Ga$_{2}$Al$_{2}$GeO$_{8}$ [No. 12], -2.4% [001] uniaxial strain by GGA-PBE → volume 10.8 Å³/atom
WS$_{2}$ [No. 194], at a pressure of 3 GPa by GFN1-xTB (tight binding) → volume 16.3 Å³/atom [expt.: WS2 (P63/mmc) at ambient pressure: volume = 17.68 Å³/atom (diffraction)]
NiFe [No. 166], (0001) plane strained biaxially by -0.8% by EAM (force field) → volume 10.5 Å³/atom [expt.: unstrained NiFe (P4/mmm): volume = 11.49 Å³/atom (diffraction)]
bixbyite Al$_{2}$O$_{3}$ by GGA-PBE → volume 9.0 Å³/atom [expt.: Al2O3 (R-3c): volume = 8.47 Å³/atom (diffraction)]
Hg [No. 194] by GGA-PBE (remark: doubtful: it relaxed to a cell whose proportions differ from the given one's by over 8%) → volume 31.5 Å³/atom [expt.: Hg (P21/c): volume = 45.13 Å³/atom (diffraction)]
Ge [P43212] by GGA-PBE → volume 21.6 Å³/atom [expt.: volume = 20.45 Å³/atom (diffraction)]
Nb2CSn MAX phase [P63/mmc] by PET-MAD-S 1.6 (machine-learned potential) → volume 16.0 Å³/atom
willemite-II Si$_{3}$N$_{4}$, -1.5% [111] uniaxial strain by GFN1-xTB (tight binding) → volume 10.3 Å³/atom [expt.: unstrained Si3N4 (P63/m): volume = 10.40 Å³/atom (295 K, diffraction)]
BeO [No. 216] by r²SCAN → volume 7.0 Å³/atom [expt.: BeO (P63mc): volume = 6.90 Å³/atom (diffraction)]
InVC$_{2}$ [No. 156], +2% [0001] uniaxial strain by PET-MAD-S 1.6 (machine-learned potential) → volume 13.9 Å³/atom
high quartz (SiO$_{2}$) by r²SCAN → volume 13.7 Å³/atom [expt.: volume = 13.23 Å³/atom (diffraction)]
BiVS$_{4}$ [No. 10], -0.75% [010] uniaxial strain by PBE+D3(BJ) → volume 20.1 Å³/atom
Ga$_{4}$AlAs$_{4}$Sb [No. 44], -2.4% [001] uniaxial strain by PET-MAD-S 1.6 (machine-learned potential) → volume 23.8 Å³/atom
Cd5SSe2Te2 [Imm2] by GGA-PBEsol → volume 23.7 Å³/atom
Ba$_{2}$FeNbO$_{6}$ [No. 123], +3% [100] uniaxial strain by GGA-PBEsol (remark: not the ground state) → volume 13.2 Å³/atom
LaGaAlSb$_{3}$ [No. 156] by PET-MAD-S 1.6 (machine-learned potential) → volume 34.5 Å³/atom
ScN [No. 194] by WC → volume 11.5 Å³/atom [expt.: ScN (Fm-3m): volume = 10.94 Å³/atom (diffraction)]
Pt$_{3}$Au [No. 221] by MACE-MPA-0 (machine-learned potential) → volume 16.1 Å³/atom
Cd$_{3}$ZnS$_{4}$ [No. 215] by GGA-PBEsol → volume 23.3 Å³/atom
L10 TiGa by GGA-PBE → volume 15.8 Å³/atom
NbW$_{3}$CN$_{3}$ [No. 8], (001) plane strained biaxially by +3% by GGA-PBEsol → volume 10.7 Å³/atom
Sr$_{2}$HfSnO$_{6}$ [No. 225] by r²SCAN → volume 13.6 Å³/atom
glaserite-type K3NaSe2O8 [P-3m1], +1.5% uniaxial strain along [1-100] by GGA-PBEsol → volume 16.0 Å³/atom [expt.: unstrained K3NaSe2O8 (P-3m1): volume = 16.29 Å³/atom (diffraction)]
BiScO$_{3}$ [No. 160] by SevenNet-0 (machine-learned potential) → volume 15.1 Å³/atom [expt.: BiScO3 (C2): volume = 13.73 Å³/atom (diffraction)]
hexagonal Ni2In [P63/mmc] by GGA-PBE → volume 14.2 Å³/atom [expt.: volume = 13.56 Å³/atom (diffraction)]
Ta$_{3}$Nb$_{2}$VN$_{6}$ [No. 174], +1% [0001] uniaxial strain by PET-OMAD-S (machine-learned potential) → volume 11.0 Å³/atom
BaPbO$_{2}$ [No. 123] by MACE-MPA-0 (machine-learned potential) → volume 20.1 Å³/atom
TiO$_{2}$ [No. 227] by rVV10 → volume 24.9 Å³/atom [expt.: TiO2 (P42/mnm): volume = 10.41 Å³/atom (diffraction)]
In$_{2}$AlN$_{2}$As [No. 6], (010) plane strained biaxially by -0.8% by GGA-PBEsol → volume 16.8 Å³/atom
KLaBiTaO$_{6}$ [No. 99] by MACE-MPA-0 (machine-learned potential) → volume 16.3 Å³/atom
zinc-blende GaN [No. 216], +3% [111] uniaxial strain by LDA → volume 11.4 Å³/atom [expt.: unstrained GaN (P63mc): volume = 11.52 Å³/atom (diffraction)]
Na3LiI4 [R-3m] by PBE+D3(BJ) → volume 30.6 Å³/atom